DFT results

rev-vdW-DF2 predicts that InGaP2 (space group Cm) has a calculated minimum direct energy gap of 0.786 eV. Measurements on InGaP2 (alloy, F-43m) find a band gap of 1.9 eV (295 K).

HISS gives Cu2GeS3 (space group Imm2) (on the lattice of Cu2GeSe3) (remark: doubtful) a calculated minimum direct energy gap of 0.586 eV. In the lab, unstrained Cu2GeS3 (Cc) shows a band gap of 1.59 eV (exciton photoluminescence).

DSH gives Ga2AlP3 (space group I-4m2) ((001) biaxial strain, ε = +1.5%) a calculated minimum direct energy gap of 2.398 eV.

HSE06 predicts that Rb2AgInCl6 double perovskite has a calculated minimum direct energy gap of 2.369 eV.

TPSSh predicts that InAlPAs (space group R3m) (at a pressure of 2 GPa) has a calculated minimum direct energy gap of 2.125 eV.

DSH gives SnZnSe2 (space group Cm) a calculated minimum direct energy gap of 2.315 eV.

HSE06 gives In4BP4As (space group I-4m2) (at 1 GPa) a calculated minimum direct energy gap of 0.750 eV.

r2SCAN0 gives hafnon (hafnium(IV) silicate) ((110) biaxial strain, ε = +1%) a calculated minimum direct energy gap of 8.848 eV, a strain energy Es of 2.427 meV atom⁻¹ and a mean in-plane stress σ∥ (positive = tensile) of 3.636 GPa.

HISS+SOC predicts that Ca2CdAsSb (space group Cmc2_1) has a calculated minimum direct energy gap of 1.447 eV.

LDA predicts that Zn2SSe (space group R3m) has a calculated minimum direct energy gap of 1.245 eV.

PBEsol+D3 predicts that SnSTe (space group I2_12_12_1) (uniaxially strained by -3% along [100], zero transverse strain) (remark: doubtful: it relaxed to a cell whose proportions differ from the given one's by over 8%) has a calculated minimum direct energy gap of 0.196 eV.

mTASK gives zinc blende aluminum monophosphide a calculated minimum direct energy gap of 5.096 eV. In the lab, it shows a smallest direct gap of 3.62 eV (experimental value from Madelung's handbook).

r²SCAN predicts that CaIn2SnO6 (space group R3) has a calculated minimum direct energy gap of 2.506 eV.

M06-SX predicts that Pb2ZnO2I2 (space group C2/m) has a calculated minimum direct energy gap of 3.392 eV.

DD-r2SCANH gives YGa3N4 (space group Pmm2) (with the lattice vectors of InGa3N4) a calculated minimum direct energy gap of 3.530 eV.

GW (G₀W₀@r2SCAN) predicts that BaCN2 (space group R-3m) has a calculated minimum direct energy gap of 5.736 eV.

HSE06 predicts that BiScSeTe2 (space group R-3m) has a calculated minimum direct energy gap of 1.156 eV.

HSE06+D3 gives elemental chlorine (space group I4/m) (remark: doubtful: two programs disagree under rVV10) a calculated minimum direct energy gap of 4.339 eV.

rev-vdW-DF2 predicts that lithium hydride (space group R3m) ((0001)-plane biaxial strain: -4.5%, cell clamped out of plane) has a calculated minimum direct energy gap of 3.449 eV.

LDA predicts that BaSrCaSeO6 (space group F-43m) has a calculated minimum direct energy gap of 2.736 eV.

HSE06 predicts that rubidium hexafluoridobromate(V) (space group R-3m) ((10-10) biaxial strain, ε = +1.5%) has a calculated minimum direct energy gap of 5.402 eV, a strain energy Es of 0.541 meV atom⁻¹ and a mean in-plane stress σ∥ (positive = tensile) of 0.323 GPa.

rVV10 predicts that ScZnAlO4 (space group R3m) (ε_[0001] = +2.4%, uniaxial) has a calculated minimum direct energy gap of 2.824 eV.

HSE06 gives PdSnF6 (space group R-3m) (on the lattice of PdPbF6) a calculated minimum direct energy gap of 2.649 eV.

HISS predicts that OsSi4P4 (space group P1) (-3% uniaxial strain along [010]) has a calculated minimum direct energy gap of 2.879 eV.